SrAg2GeS4 (I222)
functional: DFT-HSE06
volume: 22.9 A^3/atom

BaAs2 (Pc)
functional: r2SCAN+rVV10
volume: 29.4 A^3/atom
experiment: volume = 28.99 Å³/atom (diffraction)